DFT results

PBEsol+DMFT predicts that the Zr-Ni-Cu-Al compound Zr₃NiCu₂Al₃ (P6̄2m) has a maximum long-time d-shell magnetic moment in the paramagnetic phase of 0.022 μ_B, a max. instantaneous d moment of 1.000 μ_B and a mass enhancement m*/m of 1.015.

r²SCAN gives the tungsten phosphide WP₂ (C2/m) a lattice parameter along the a axis of 8.482 Å, a b lattice parameter of 3.190 Å and a unit-cell parameter c of 7.475 Å. Measurements on it find a = 8.49, b = 3.162, c = 7.456 Å (alpha, monoclinic OsGe2-type, single crystal, single-crystal X-ray diffraction, on the paper's own axes).